| Compound | Space group | Case | expt. | Method | Remark | Result |
|---|---|---|---|---|---|---|
| In₂Ga₃As₄Sb | R3m | - | - | PET-OMAD-S (machine-learned potential) | - | elastic constant C44 24.74 GPa; Poisson's ratio (Hill average) 0.286; Vickers hardness (empirical estimate) 3.967 GPa; longitudinal speed of sound in a polycrystal 3.999 km/s; transverse speed of sound in a polycrystal 2.188 km/s; elastic Debye temperature 245.1 K |
| HgZn₃S₃Te | P3m1 | - | - | PET-OMAD-S+D3(BJ) (machine-learned potential) | - | elastic constant C44 12.96 GPa; Poisson's ratio (Hill average) 0.377; longitudinal speed of sound in a polycrystal 3.891 km/s; transverse speed of sound in a polycrystal 1.728 km/s; elastic Debye temperature 208.5 K |
| magnesium boron nitride (Mg₃BN₃) | P4/mmm | - | - | MACE-MPA-0 (machine-learned potential) | - | elastic constant C44 33.62 GPa; Poisson's ratio (Hill average) 0.269; longitudinal speed of sound in a polycrystal 7.612 km/s; transverse speed of sound in a polycrystal 4.282 km/s; elastic Debye temperature 639.8 K |
| YAgOTe | R3̄m | - | - | PBEsol | - | elastic constant C44 58.01 GPa; Poisson's ratio (Hill average) 0.316; longitudinal speed of sound in a polycrystal 4.394 km/s; transverse speed of sound in a polycrystal 2.280 km/s; elastic Debye temperature 279.0 K |
| MnCo2CuN | P4/mmm | - | - | PET-OMat-S (machine-learned potential) | - | elastic constant C44 68.49 GPa; Poisson's ratio (Hill average) 0.229; longitudinal speed of sound in a polycrystal 5.616 km/s; transverse speed of sound in a polycrystal 3.330 km/s; elastic Debye temperature 504.0 K |
| iron (Fe) | Fm3̄m | at 7.5 GPa | Fe (Im-3m) at ambient pressure: longitudinal speed of sound 5.95 km/s (polycrystal, 295 K), transverse speed of sound 3.224 km/s (293 K), Debye temperature 477 K (compiled low-temperature limit); Fe (bcc, Im-3m) at ambient pressure: Poisson's ratio 0.293 | r²SCAN | doubtful | elastic constant C44 289.3 GPa; Poisson's ratio (Hill average) 0.261; longitudinal speed of sound in a polycrystal 8.014 km/s; transverse speed of sound in a polycrystal 4.555 km/s; elastic Debye temperature 706.6 K |
| Cd4Zn4S5Se3 | R3m | - | - | PET-OMAD-S (machine-learned potential) | - | elastic constant C44 17.96 GPa; Poisson's ratio (Hill average) 0.343; longitudinal speed of sound in a polycrystal 4.265 km/s; transverse speed of sound in a polycrystal 2.084 km/s; elastic Debye temperature 244.7 K |
| CdZnGe₂Sb₄ | I4̄ | - | - | PET-OMat-S (machine-learned potential) | - | elastic constant C44 21.91 GPa; Poisson's ratio (Hill average) 0.326; longitudinal speed of sound in a polycrystal 3.422 km/s; transverse speed of sound in a polycrystal 1.738 km/s; elastic Debye temperature 184.2 K |
| HfZrSn | P4/nmm | - | - | MACE-MPA-0 (machine-learned potential) | - | elastic constant C44 34.09 GPa; Poisson's ratio (Hill average) 0.352 |
| Er2PdAg | P4/mmm | - | - | MACE-MPA-0 (machine-learned potential) | - | elastic constant C44 33.31 GPa; Poisson's ratio (Hill average) 0.315; longitudinal speed of sound in a polycrystal 3.356 km/s; transverse speed of sound in a polycrystal 1.746 km/s; elastic Debye temperature 206.5 K |
| MgHgZn₂Te₄ | I4̄2m | - | - | SevenNet-0 (machine-learned potential) | - | elastic constant C44 17.10 GPa; highest zone-centre vibration of the computed cell 244.4 cm⁻¹; Poisson's ratio (Hill average) 0.355; longitudinal speed of sound in a polycrystal 3.156 km/s; transverse speed of sound in a polycrystal 1.494 km/s; elastic Debye temperature 156.9 K |
| Ag₂RaSiS₄ | I4̄2m | - | - | PET-MAD-S 1.6 (machine-learned potential) | - | elastic constant C44 11.57 GPa; Poisson's ratio (Hill average) 0.374; longitudinal speed of sound in a polycrystal 3.605 km/s; transverse speed of sound in a polycrystal 1.619 km/s; elastic Debye temperature 187.9 K |
| FrCdCl₃ | Pm3̄m | - | - | SG4 | - | elastic constant C44 13.99 GPa; Poisson's ratio (Hill average) 0.294; longitudinal speed of sound in a polycrystal 3.296 km/s; transverse speed of sound in a polycrystal 1.782 km/s; elastic Debye temperature 193.0 K |
| Hf₂Nb₂N₃ | I4/mmm | - | - | MACE-MPA-0 (machine-learned potential) | - | elastic constant C44 86.31 GPa; Poisson's ratio (Hill average) 0.316; longitudinal speed of sound in a polycrystal 6.058 km/s; transverse speed of sound in a polycrystal 3.142 km/s; elastic Debye temperature 448.9 K |
| BaSrAuBi | F4̄3m | - | - | LDA | - | elastic constant C44 14.82 GPa; Poisson's ratio (Hill average) 0.310; longitudinal speed of sound in a polycrystal 2.828 km/s; transverse speed of sound in a polycrystal 1.483 km/s; elastic Debye temperature 156.7 K |
| Sr2AuO2Cl | R-3m | - | - | MACE-MPA-0 (machine-learned potential) | - | elastic constant C44 6.20 GPa; Poisson's ratio (Hill average) 0.380; longitudinal speed of sound in a polycrystal 3.402 km/s; transverse speed of sound in a polycrystal 1.499 km/s; elastic Debye temperature 177.8 K |
| MgPt₂Ga | I4/mmm | - | - | PET-OMat-S (machine-learned potential) | - | elastic constant C44 65.36 GPa; Poisson's ratio (Hill average) 0.335; longitudinal speed of sound in a polycrystal 4.132 km/s; transverse speed of sound in a polycrystal 2.060 km/s; elastic Debye temperature 276.7 K |
| As4Se3 | R-3m | - | - | vdW-DF3-opt1 | - | elastic constant C44 39.41 GPa; Poisson's ratio (Hill average) 0.247 |
| AgCu₂Sn₄ | R3̄m | - | - | PBEsol | - | elastic constant C44 31.58 GPa; Poisson's ratio (Hill average) 0.355; longitudinal speed of sound in a polycrystal 3.740 km/s; transverse speed of sound in a polycrystal 1.772 km/s; elastic Debye temperature 215.6 K |
| CsCa₄P₂As | P4/mmm | - | - | HSE06 | - | elastic constant C44 -3.17 GPa |
| CoPtCu | P4/nmm | - | - | EAM (force field) | - | elastic constant C44 85.52 GPa; Poisson's ratio (Hill average) 0.365; longitudinal speed of sound in a polycrystal 4.114 km/s; transverse speed of sound in a polycrystal 1.899 km/s; elastic Debye temperature 276.4 K |
| SrLaPt₂P₂ | P3̄m1 | - | - | PET-MAD-S 1.6 (machine-learned potential) | - | elastic constant C44 33.66 GPa; Poisson's ratio (Hill average) 0.300; longitudinal speed of sound in a polycrystal 3.847 km/s; transverse speed of sound in a polycrystal 2.057 km/s; elastic Debye temperature 245.1 K |
| MgGdPtGe₂ | I4̄m2 | - | - | PET-OMat-S (machine-learned potential) | - | elastic constant C44 47.47 GPa; Poisson's ratio (Hill average) 0.295; longitudinal speed of sound in a polycrystal 4.062 km/s; transverse speed of sound in a polycrystal 2.190 km/s; elastic Debye temperature 271.1 K |
| MoPt₂Ni | P4/mmm | - | - | EAM (force field) | - | elastic constant C44 68.48 GPa; Poisson's ratio (Hill average) 0.402; longitudinal speed of sound in a polycrystal 3.879 km/s; transverse speed of sound in a polycrystal 1.571 km/s; elastic Debye temperature 218.8 K |
| La₂PtTe | R3̄m | - | - | PET-OMat-S (machine-learned potential) | - | elastic constant C44 23.78 GPa; Poisson's ratio (Hill average) 0.330; longitudinal speed of sound in a polycrystal 3.242 km/s; transverse speed of sound in a polycrystal 1.632 km/s; elastic Debye temperature 172.7 K |
| BaPt | R3̄m | - | - | PBEsol | - | elastic constant C44 2.11 GPa; Drude plasma energy (in the basal plane) 1.708 eV; resistivity times mean free path, ρλ (mean over directions) 43.32 10⁻¹⁶ Ω m²; resistivity times mean free path, ρλ (in the basal plane) 50.35 10⁻¹⁶ Ω m²; resistivity times mean free path, ρλ (along c) 33.87 10⁻¹⁶ Ω m²; Poisson's ratio (Hill average) 0.366 |
| K₃TeO₃F₃ | R3 | - | - | SevenNet-l3i5 (machine-learned potential) | - | elastic constant C44 18.01 GPa; Poisson's ratio (Hill average) 0.288; longitudinal speed of sound in a polycrystal 3.963 km/s; transverse speed of sound in a polycrystal 2.161 km/s; elastic Debye temperature 273.3 K |
| Rb2LiAlH6 | P-3m1 | - | - | PET-MAD-S 1.6 (machine-learned potential) | - | elastic constant C44 5.25 GPa; Poisson's ratio (Hill average) 0.234; longitudinal speed of sound in a polycrystal 3.692 km/s; transverse speed of sound in a polycrystal 2.175 km/s; elastic Debye temperature 293.8 K |
| Ca2AuAg | P4/mmm | - | - | PET-OMAD-S (machine-learned potential) | - | elastic constant C44 26.57 GPa; Poisson's ratio (Hill average) 0.302; longitudinal speed of sound in a polycrystal 3.368 km/s; transverse speed of sound in a polycrystal 1.793 km/s; elastic Debye temperature 208.7 K |
| CsNa₂SbO₄ | I4̄2m | - | - | SevenNet-0+D3(BJ) (machine-learned potential) | - | elastic constant C44 15.58 GPa; Poisson's ratio (Hill average) 0.299; longitudinal speed of sound in a polycrystal 3.813 km/s; transverse speed of sound in a polycrystal 2.042 km/s; elastic Debye temperature 257.7 K |
| PCl3 | P63 | - | - | PET-MAD-S 1.6+D3(BJ) (machine-learned potential) | - | elastic constant C44 5.44 GPa; Poisson's ratio (Hill average) 0.282 |
| YScCSe | P-6m2 | - | - | HISS | - | elastic constant C44 81.21 GPa; Poisson's ratio (Hill average) 0.222; longitudinal speed of sound in a polycrystal 6.626 km/s; transverse speed of sound in a polycrystal 3.960 km/s; elastic Debye temperature 496.5 K |